DFT results

| formula | symmetry | case | method | remark | result | experiment |
|---|---|---|---|---|---|---|
| AlGaAsP | Pmm2 | +2.4% biaxial strain in the (010) plane | GFN1-xTB (tight binding) | - | energy relative to the unstrained cell 9.840 meV/atom; mean in-plane stress, positive in tension 2.881 GPa | - |
| Al₃Sb | I4/mmm, tetragonal | - | PBE+D3(BJ) | - | density of states at the Fermi level 0.469 states/eV per atom; mean Fermi velocity 11.98 10⁵ m/s; elastic constant C11 64.99 GPa; elastic constant C12 77.71 GPa; elastic constant C13 61.67 GPa; elastic constant C33 59.58 GPa | - |
| Cu6PbSb | P4/mmm | on the lattice of Ni6PbSb | PBEsol | - | density of states within about 0.2 eV of the Fermi level 0.265 states/eV per atom | - |
| LiPS₃ | C2/m, monoclinic | uniaxial [010] strain of +2%, laterally clamped | revPBE+D3 | - | theoretical smallest direct gap 2.120 eV | - |
| TiPtTe₄ | P2/m, monoclinic | external pressure of 6 GPa | vdW-DF2 | - | net moment 0.03 μB/atom | - |
| TaW₃S₆Te₂ | P3m1, trigonal | - | PBE+D3(BJ) | - | energy of formation -0.73 eV/atom | - |
| HfNiGe | F-43m, cubic | - | WC | - | theoretical band gap 0.61 eV | - |
| WTaC2 | P4/mmm | - | revPBE | - | theoretical band gap 0.00 eV | - |
| CaAg₄Cd₂Sn | R-3m, rhombohedral | - | LDA | - | volume 19.4 Å³/atom | - |
| NaH | Fm-3m | - | r2SCAN+D3(BJ)-ATM | - | volume 13.4 Å³/atom | volume 14.53 Å³/atom (diffraction) |
| SrAsFeMnO₆ | R3, rhombohedral | - | PBE | not the ground state | volume 12.3 Å³/atom | - |
| Ni₅V₂Ge₅ | Cmcm, orthorhombic | - | PBE | - | largest spin moment on one atom 0.000 μB | - |
| Fe₃Co₂Ni | Cmmm, orthorhombic | (001)-plane biaxial strain: +2% | PBE | - | density of states within about 0.2 eV of the Fermi level 1.110 states/eV per atom; spin polarisation near the Fermi level -74.83 %; largest spin moment on one atom 2.767 μB; energy relative to the unstrained cell 1.401 meV/atom; mean in-plane stress, positive in tension 0.586 GPa | - |
| Cr₂CN | P4/mmm, tetragonal | - | PBE | not the ground state; without LO-TO splitting | top optical phonon 556 cm-1 | - |
| ordered In₀.₅Al₀.₅Sb | R3m, rhombohedral | external pressure of 1 GPa | MACE-MPA-0 (machine-learned potential) | - | volume 32.2 Å³/atom | - |
| InP | - | +2.4% biaxial strain parallel to (001), zero out-of-plane strain | GFN1-xTB (tight binding) | without LO-TO splitting | top optical phonon 307 cm-1 | InP (F-43m): highest zone-centre phonon 304 cm⁻¹ (at room temperature, by Raman scattering, on a single crystal) |
| Ag₂Pd₇Sn₃ | P3m1, trigonal | - | PBEsol | - | density 11.25 g/cm³; mean distance to the nearest neighbour 2.715 Å; lattice constant a 4.499 Å; lattice constant c 11.09 Å; mean distance from the Pd site to its first shell of neighbours 2.905 Å | - |
| ordered RuGe₀.₂₅Si₀.₇₅ | R3, rhombohedral | - | PBEsol | - | density 8.805 g/cm³; mean distance to the nearest neighbour 2.401 Å; lattice constant a 6.664 Å; lattice constant c 8.256 Å; mean distance from the Ru site to its 13 nearest neighbours 2.706 Å | - |
| PbSnF₄ | C222₁, orthorhombic | (010)-plane biaxial strain: -2% | PET-OMAD-S (machine-learned potential) | - | energy relative to the unstrained cell 4.119 meV/atom; mean in-plane stress, positive in tension -1.978 GPa | - |
| Ga3In2Sb5 | R3m | - | PBEsol | - | density 5.619 g/cm³; mean distance to the nearest neighbour 2.691 Å; lattice constant a 4.438 Å; lattice constant c 54.44 Å; mean distance from the In site to its 4 nearest neighbours 2.780 Å | - |
| SnSiO4 | C2 | -1% biaxial strain in the (001) plane | PBE | - | volume 18.5 Å³/atom | - |
| AuCu₅Sn₆ | P-3m1, trigonal | +3% biaxial strain parallel to (10-10), zero out-of-plane strain | revPBE | - | density of states within about 0.4 eV of the Fermi level 0.340 states/eV per atom | - |
| ordered Ta₀.₂₅Nb₀.₇₅WMo | Cm, monoclinic | - | r²SCAN | doubtful: it includes the strain energy of another functional's geometry | energy of formation -0.06 eV/atom | - |
| BePbN₂ | P-6m2, hexagonal | - | r2SCAN+D3(BJ) | doubtful: it includes the strain energy of another functional's geometry | energy of formation 1.19 eV/atom | - |
| HfNb₄C₂N₃ | R-3m, rhombohedral | - | PBE | - | energy of formation -0.94 eV/atom | - |
| AuBe5-type ZrNi₅ | F-43m, cubic | -2.4% biaxial strain parallel to (111), zero out-of-plane strain | PET-OMat-S (machine-learned potential) | - | energy relative to the unstrained cell 20.76 meV/atom; mean in-plane stress, positive in tension -11.90 GPa | - |
| BaNiS₂ | P4/nmm, tetragonal | [001] axis strained uniaxially by +2% | PBE | - | volume 22.3 Å³/atom | unstrained BaNiS2 (P4/nmm): volume 21.82 Å³/atom (diffraction) |
| Pb₂TiNbO₆ | P4/mmm, tetragonal | external pressure of 2.5 GPa | rev-vdW-DF2 | - | density of states within about 0.2 eV of the Fermi level 0.236 states/eV per atom | - |
| CsMgBr₃ | P6₃/mmc, hexagonal | - | PBEsol | without LO-TO splitting | top optical phonon 329 cm-1 | - |
| Cd₅ZnS₅Se | P2, monoclinic | [001] axis strained uniaxially by +3% | Stillinger-Weber (force field) | - | energy relative to the unstrained cell 5.804 meV/atom; uniaxial stress, positive in tension 2.546 GPa | - |
| Zn2PI | P3m1 | - | rSCAN | - | energy of formation -0.43 eV/atom | - |
| ordered W₀.₅Mo₀.₅SiC₂ | P3m1, trigonal | P3m1 chemical order, 30% hetero-pairs | PBEsol | - | density 6.936 g/cm³; mean distance to the nearest neighbour 1.929 Å; lattice constant a 3.094 Å; lattice constant c 22.18 Å | - |